Calculated properties

LiNiRuSi (space group F-43m) by r2SCAN → volume 11.1 Å3/atom
Ca4PtO6 (space group R-3c) by r2SCAN → volume 12.8 Å3/atom [experiment: volume = 12.87 Å³/atom (296 K, diffraction)]
TaSi15C16 (space group Cm) by r2SCAN → volume 10.6 Å3/atom
HfGe (space group Pnma) by PBEsol → volume 17.8 Å3/atom
Li16Tl15Zn16MnS32 (space group P1) by r²SCANh → volume 21.0 Å3/atom
monazite-type LaAsO4 by HSE06 → volume 13.9 Å3/atom
Ru5PtGa6 (space group Immm) by r2SCAN → volume 13.6 Å3/atom
Zr2TcTl (space group P4/mmm) by r2SCAN → volume 20.3 Å3/atom
Cr3Si-type Nb3Sb by PBEsol → volume 18.0 Å3/atom [experiment: volume = 18.19 Å³/atom (diffraction)]
Li3LaAs2 (space group P-3m1) by r2SCAN → volume 19.3 Å3/atom
Nb24B16P (space group I4/m), no spin by r2SCAN → volume 12.9 Å3/atom
anti-K2NiF4-type Ba4Bi2O by r²SCAN+rVV10 → volume 36.9 Å3/atom